First-principles data

Task: estimate the MACE-MPA-0 (machine-learned potential) result for Sr2HgGa2O6 (space group R-3m) (remark: without LO-TO splitting).
Answer: ω_max(Γ) 706 cm^-1

Q: What does HSE06@PBE give for HfS3 (space group P21/m) (-1% uniaxial strain along [001])?
A: The computed direct band gap is 2.035 eV.
Experiment gives HfS3 (monoclinic ZrSe3-type, P21/m) a smallest direct gap of 2.3 eV (nanostructure, UV-vis-NIR absorption).

Q: What does PBE give for Nb4C3N (space group Pm-3m)?
A: The G_VRH is 196.1 GPa, the Young's modulus E in the Hill approximation is 484.1 GPa, the elastic stiffness c11 is 667.8 GPa, the elastic stiffness c12 is 121.7 GPa, the elastic stiffness c44 is 156.8 GPa and the isotropic Poisson ratio (VRH) is 0.234.

Task: estimate the rSCAN result for half-Heusler titanium nickel tin (space group F-43m, No. 216).
Answer: computed direct band gap 1.369 eV

Task: estimate the vdW-DF-cx result for TaVAsP (space group Imm2) (remark: doubtful: it includes the strain energy of another functional's geometry).
Answer: enthalpy of formation -0.6 eV atom⁻¹

Task: estimate the LAK result for Ga5PAs4 (space group I-4m2).
Answer: harmonic average of the effective mass of holes over crystal directions 0.154 m_e

Task: estimate the HSE06@PBE result for a sheet of CaSnO2 (-1.6% biaxial strain in its plane).
Answer: computed direct band gap 2.785 eV

Q: What does mBJ give for cristobalite-type boron phosphate (remark: doubtful)?
A: The harmonic average of the effective mass of holes over crystal directions is 4.978 m_e.

Q: What does PBEsol give for InAlAsBi (space group Pmm2, No. 25) (-2% biaxial strain in the (100) plane)?
A: The lattice constant a is 4.411 angstrom, the unit cell dimension b is 4.324 angstrom, the lattice constant c is 6.098 angstrom, the density is 6.078 g/cm³, the nearest-neighbor distance averaged over all atoms is 2.593 angstrom and the smallest first-neighbour distance of arsenic is 2.525 angstrom.

Q: What does LDA give for vanadium monoselenide (space group Fm-3m, No. 225) (started as R-3m) (remark: not the ground state; doubtful: it includes the strain energy of another functional's geometry)?
A: The enthalpy of formation is -0.3 eV atom⁻¹.

Task: estimate the rSCAN result for ordered Sn0.5Ge0.25Si0.25O2 (space group I-4, No. 82).
Answer: computed band-gap energy 1.9 eV

Task: estimate the PBEsol result for GeSi5 (space group P3m1, No. 156) (at 1 GPa).
Answer: computed band-gap energy 0.4 eV